PET-MAD-S 1.6 (machine-learned potential) run on open-framework elemental silicon (Si24) (space group Cmcm, #63) finished: shear modulus (Hill average) = 48.93 GPa, Young's modulus (Hill average) = 121.5 GPa, Poisson's ratio (Hill average) = 0.241, Vickers hardness (empirical estimate) = 7.388 GPa, longitudinal speed of sound in a polycrystal = 8.189 km/s, transverse speed of sound in a polycrystal = 4.783 km/s; vs expt.: Si (Fd-3m): shear modulus = 66.2 GPa, Young's modulus = 160 GPa (300 K, nominal value), Poisson's ratio = 0.23 (substrate, approximate), Vickers hardness = 11.7 GPa (175 g load), longitudinal speed of sound = 8.99 km/s (single crystal); Si (cubic, Fd-3m): transverse speed of sound = 5.344 km/s (0 K)
PBE+D3(BJ) run on SnPtS2Se2 (space group P-3m1, #164) finished: volume = 21 Å³/atom
SevenNet-l3i5 (machine-learned potential) run on zirconium(IV) silicate (ZrSiO4) (space group P2, #3) finished: energy of formation = -2.9 eV/atom; vs expt.: ZrSiO4 (phase not stated): formation enthalpy = -2033.4 kJ/mol (298 K)
PBE+D3 run on elemental selenium (Se) (space group C2/m, #12) finished: volume = 23 Å³/atom; vs expt.: Se (P21/c): volume = 28.47 Å³/atom (173 K, diffraction)
PET-OMAD-S (machine-learned potential) run on LaAl2B (space group P6222), +2% uniaxial strain along [11-20] finished: energy relative to the unstrained cell = 2.917 meV/atom, uniaxial stress, positive in tension = 2.508 GPa
PET-MAD-S 1.6 (machine-learned potential) run on In2Al4N5P (space group P3m1, #156), (0001)-plane biaxial strain: +0.5% finished: energy relative to the unstrained cell = 0.575 meV/atom, mean in-plane stress, positive in tension = 1.364 GPa
PBE run on Li2NbBiO6 (space group R3, #146), ordered R3 structure with 50% unlike-atom pairs (remark: doubtful: it includes the strain energy of another functional's geometry) finished: energy relative to the R3 order with 70% unlike pairs = 88.70 meV/atom
LDA run on hexagonal Ti3Sn finished: density of states within about 0.2 eV of the Fermi level = 1.015 states/eV per atom
revPBE run on PtCoGeSi (space group Pmc21, #26) finished: computed band gap = 0.0 eV
PET-MAD-S 1.6 (machine-learned potential) run on WMoO6 (space group P21/m, #11), (001)-plane biaxial strain: +1% finished: volume = 14 Å³/atom
PBE run on Fe2IrPt3Ni2 (space group Pmmm, #47) finished: density of states within about 0.2 eV of the Fermi level = 0.834 states/eV per atom, spin polarisation near the Fermi level = -19.07 %, largest spin moment on one atom = 3.099 μB
MACE-MPA-0 (machine-learned potential) run on LiNbO3-type magnesium metasilicate, +2.4% (0001) biaxial strain, out-of-plane dimension fixed finished: energy relative to the unstrained cell = 17.55 meV/atom, mean in-plane stress, positive in tension = 12.82 GPa